Simulation summary

* GaBP$_{2}$ [P3m1], +1% uniaxial strain along [0001]: GGA-PBE (remark: without LO-TO splitting) highest zone-center phonon 683 cm-1
* FeCoNi [P2/m], -0.8% uniaxial strain along [001]: EAM (force field) energy relative to the unstrained cell 0.564 meV/atom, uniaxial stress, positive in tension -2.111 GPa
* HfSnSe4 [P-3m1], +0.8% biaxial strain in the (0001) plane: MACE-MPA-0+D3(BJ) (machine-learned potential) volume 26 Å³/atom
* InAlO3 [R3c], -0.5% biaxial strain in the (11-20) plane: GGA-PBEsol electron effective mass 0.29 m_e
* cubic Laves phase ThIr$_{2}$: DFT-LDA density of states within about 0.2 eV of the Fermi level 0.930 states/eV per atom
* Rh2O3 [R-3c], +3% biaxial strain in the (0001) plane: PET-OMat-S (machine-learned potential) (remark: without LO-TO splitting) highest zone-center phonon 560 cm-1
* Lu$_{3}$AlO$_{6}$ [Pm]: GGA-PBEsol electron effective mass 0.34 m_e
* HfSn$_{2}$GeO$_{8}$ [Pm]: SevenNet-l3i5 (machine-learned potential) lowest optical phonon at the zone centre (negative if imaginary) 36.99 cm⁻¹
* HfNbCN [P4/mmm]: GGA-PBEsol density of states within about 0.2 eV of the Fermi level 0.351 states/eV per atom, mean Fermi velocity 8.196 10⁵ m/s
* TaWAs2 [Pmm2], -1.2% biaxial strain in the (100) plane: GGA-PBEsol volume 16 Å³/atom
* rutile-type VF$_{2}$, -1% biaxial strain in the (001) plane: GGA-PBE magnetic moment 1.0 μB/atom
* SiSn$_{2}$GeO$_{8}$ [Cmm2]: LDA+U hole mass (harmonic mean over directions) 1.495 m_e
* Re$_{2}$Zn [I4/mmm]: GGA-PBE volume 15 Å³/atom
* GeSc2Te4 [R-3m]: r²SCAN+rVV10 density of states within about 0.2 eV of the Fermi level 0.745 states/eV per atom
* Cd$_{3}$Ga$_{2}$O$_{6}$ [R3m], +3% uniaxial strain along [11-20]: MACE-MPA-0 (machine-learned potential) volume 14 Å³/atom
* cubic ZrO$_{2}$ [Fm$\bar{3}$m]: GGA-PBE theoretical smallest direct gap 3.746 eV [experiment: ZrO2 (monoclinic, P21/c): smallest direct gap 5.3 eV (electron energy loss spectroscopy)]
* NaCl-type RbBr: PBE+D3 hole mass (harmonic mean over directions) 1.504 m_e
* wurtzite AlN [P63mc], +2.4% uniaxial strain along [11-20]: GW (G0W0@PBE) theoretical band gap 5.3 eV [experiment: unstrained AlN (2H, P63mc): band gap 6.2 eV (300 K)]
* In$_{4}$Se$_{3}$S [P3m1]: rVV10 electron effective mass 0.07 m_e
* Mg$_{3}$Zn$_{3}$SSe$_{5}$ [P3m1]: HSE theoretical band gap 2.9 eV
* K$_{3}$Cl$_{2}$Br [P$\bar{3}$m1]: PBE+D3(BJ) volume 28 Å³/atom
* Sn3S2Se4 [P-3m1], P-3m1 order with 33% unlike pairs: DFT-LDA (remark: doubtful: it includes the strain energy of another functional's geometry) formation energy -0.4 eV/atom
* Mg2PBr [R3m]: PBE+D3(BJ) volume 26 Å³/atom
* Cr$_{2}$SbFeO$_{6}$ [R3]: PBE+U formation energy -1.9 eV/atom
* β-AgMgSb [P4/nmm]: DFT-LDA bulk modulus 66 GPa
* HfSnPtSe$_{6}$ [P3m1]: PBE+D3(BJ) formation energy -0.7 eV/atom
* PbSnSeTe [R3m], at 2 GPa: PET-OMAD-S (machine-learned potential) lowest optical phonon at the zone centre (negative if imaginary) 58.11 cm⁻¹
* CoPtPd$_{2}$Si$_{4}$ [Pm], +1.5% uniaxial strain along [001], other dimensions held: revPBE density of states within about 0.2 eV of the Fermi level 0.277 states/eV per atom
* GdRh$_{4}$C [P6/mmm]: PBE+U volume 15 Å³/atom
* S [P3221]: r²SCAN (remark: doubtful: it relaxed to a cell whose proportions differ from the given one's by over 8%) lowest optical phonon at the zone centre (negative if imaginary) 93.58 cm⁻¹
* Cs$_{2}$PbHgBr$_{6}$ [P4/mmm]: PET-OMat-S (machine-learned potential) bulk modulus 19 GPa
* Nb$_{3}$Ru$_{2}$Al$_{7}$ [Fmmm]: r²SCAN+rVV10 (remark: doubtful: it includes the strain energy of another functional's geometry) formation energy -0.3 eV/atom